cubic BaZrO3 (Pm-3m) was studied in DFT-PBEsol, where its calculated energy band gap equals 3.18 eV. When it is measured, the band gap is 5.1 eV (powder, UV-vis diffuse reflectance).

Within PBE+D3(BJ), PbZnI₄ (R3̄m) is found to have a calculated energy band gap of 1.39 eV.

InGaAlP₃ (Cm) was studied in PBE0@PBE, where its calculated energy band gap equals 2.90 eV.

Ru₂RhNi (P2/m) (with the lattice vectors of Ru₂CoNi) was studied in DFT-PBEsol, where its calculated energy band gap equals 0.00 eV.

InAl₂Sb₃ (P3m1) (pressurized to 3 GPa) was studied in GW (G₀W₀@LDA), where its calculated energy band gap equals 1.14 eV.

Within revTPSS, LiBiO₃ (R3̄c) (pressurized to 2.5 GPa) is found to have a calculated energy band gap of 0.79 eV. In experiments on LiBiO3 (Pccn) at ambient pressure, the optical gap is 1.7 eV (diffuse reflectance).

2H-CuInO₂ was studied in GW (G₀W₀@PBE), where its calculated energy band gap equals 1.51 eV.

CsMn₂P₂ (I4/mmm) ((001) biaxial strain, ε = +0.8%) was studied in DFT-PBEsol, where its calculated energy band gap equals 0.00 eV.

bromellite (BeO) ([0001], [112̄0] shear strain component = +1.12%) was studied in hybrid DFT (HSE06), where its calculated energy band gap equals 9.50 eV. As measured, unstrained BeO (P63mc) has a band gap of 10.59 eV (ground-state structure, not zinc-blende).

GeSi3O8 (P2/m) was studied in r2SCAN0, where its calculated energy band gap equals 6.85 eV.

PbHg₆Se₇ (R3m) (with the lattice vectors of PbHg₆S₇) was studied in DFT-PBE, where its calculated energy band gap equals 0.00 eV.

vacancy-ordered double perovskite Rb2PtBr6 (Fm-3m) was studied in DFT-PBE, where its calculated energy band gap equals 1.26 eV.